Calculated properties

Crystal, Space group, System, measured, Functional, Remark, Result
Sn3PbO8, Immm, on the lattice of Mo3PbO8, -, HSE, -, calculated minimum direct energy gap 1.888 eV
Ti-Ni compound TiNi3, Pmmn, at 15 GPa, -, HSE, -, calculated band-gap energy 0.00 eV
Zr3Ni4Ge2Si2, Immm, +3% biaxial strain in the (010) plane, -, HSE, -, density of states N(E) averaged over approximately E_F ± 0.4 eV 0.292 states/eV per atom; E_strained − E_unstrained 25.95 meV/atom; mean in-plane stress σ_∥ (positive = tensile) 8.916 GPa
hafnium niobium nitride (HfNb2N), Cmc2_1, -, -, GGA-PBEsol, -, density of states N(E) averaged over approximately E_F ± 0.2 eV 0.687 states/eV per atom
scandium titanium tin nitride (Sc3TiSn2N2), P3m1, -0.8% biaxial strain parallel to (0001), -, r²SCAN, -, density of states N(E) averaged over approximately E_F ± 0.2 eV 0.375 states/eV per atom; E_strained − E_unstrained 1.797 meV/atom; mean in-plane stress σ_∥ (positive = tensile) -2.319 GPa
Rh2CoAl3, P4/mmm, -, -, r2SCAN+SOC, -, density of states N(E) averaged over approximately E_F ± 0.2 eV 0.231 states/eV per atom; maximum local spin moment 0.667 μ_B; maximum absolute site-resolved orbital moment m_orb 0.019 μ_B
uranium tungsten boride (UWB4), Cmmm, +2% biaxial strain parallel to (001), -, HSE, doubtful, maximum local spin moment 1.694 μ_B; E_strained − E_unstrained 13.17 meV/atom; mean in-plane stress σ_∥ (positive = tensile) 9.808 GPa
Ru-Al compound Ru7Al2, P-3m1, at the lattice parameters of Fe7Al2, -, BEEF-vdW, -, density of states N(E) averaged over approximately E_F ± 0.2 eV 0.747 states/eV per atom; spin polarization near the Fermi level -13.54 %; maximum local spin moment 0.756 μ_B
strontium aluminum zirconium oxide (SrAl2ZrO6), R32, -, -, LAK, -, average electron effective mass 1.47 m_0
Ti-Cu-Ga compound TiCuGa2, Cmcm, -, -, BEEF-vdW, -, mean atomic volume 15.3 A^3/atom
GeNi3S4, Pc, -, -, r2SCAN-L, -, density of states N(E) averaged over approximately E_F ± 0.4 eV 0.657 states/eV per atom
Cr-Pd-Ag compound CrPd9Ag2, P4/mmm, opposite spins on successive (110) layers, -, r²SCAN, -, calculated band-gap energy 0.00 eV
Ca-Zn-Sn compound CaZnSn, P6_3/mmc, -, CaZnSn (P63mc): volume = 23.86 Å³/atom (diffraction), GGA-PBEsol, -, mean atomic volume 23.7 A^3/atom
potassium scandium niobium oxide (KSc2NbO6), C2/m, -, -, r2SCAN50, -, calculated minimum direct energy gap 8.388 eV
Au-Cu-Sn compound Au2CuSn4, C2/m, -, -, r²SCAN, -, a-axis length 12.77 angstrom; b 4.186 angstrom; lattice parameter c 7.080 angstrom; mass density 9.817 g/cm³; average nearest-neighbor distance ⟨d_NN⟩ 2.700 angstrom; β (conventional cell) 123.6 °
gamma-F6Na2U, -, -, -, GGA-PBEsol, doubtful, maximum local spin moment 1.646 μ_B
cesium rubidium indium fluoride (Cs2RbInF6), Fm-3m, -, -, CAM-B3LYP, -, calculated band-gap energy 10.61 eV
C12H24N2Te2, P-1, -, -, r2SCAN+D3(BJ), -, formation enthalpy -0.12 eV/atom
Rb2TaNbO6, Imm2, +1.12% shear strain between [010] and [100], -, WC, -, average electron effective mass 0.56 m_0
zirconium chromium antimonide (ZrCrSb), Pnma, -, -, GGA-PBEsol, -, a-axis length 6.843 angstrom; b 4.094 angstrom; lattice parameter c 8.033 angstrom; mass density 7.821 g/cm³; average nearest-neighbor distance ⟨d_NN⟩ 2.716 angstrom
Co2ILiO6, R3, -, -, N12-SX, "doubtful: the k-points may have missed a band edge, or a crossing of bands", calculated band-gap energy 2.44 eV
NiAg2CuSn2, Immm, -, -, TM, -, mean atomic volume 17.3 A^3/atom
magnesium molybdenum telluride (MgMo5Te8), F-43m, -, -, MACE-MPA-0 (machine-learned potential), -, formation enthalpy 0.10 eV/atom
Zr3W3C5, Cm, -2% biaxial strain in the (001) plane, -, r²SCAN, -, mean atomic volume 12.2 A^3/atom